Calculated properties

Compound  Space group  Case  Theory  Theoretical largest energy gap near the Fermi level [eV]  Theoretical energy gap between occupied and unoccupied states [eV]  experiment
gallium nitride  -  substitutional Cl on the N site (ClN), with 12.5% chlorine  HSE06  1.171  0.691  undoped GaN (wurtzite, P63mc): band gap = 3.4 eV (optical)
UO3  P212121  W substituting for U, 1 in 8  HSE06  3.562  3.562  undoped UO3 (phase not stated): band gap = 2.3 eV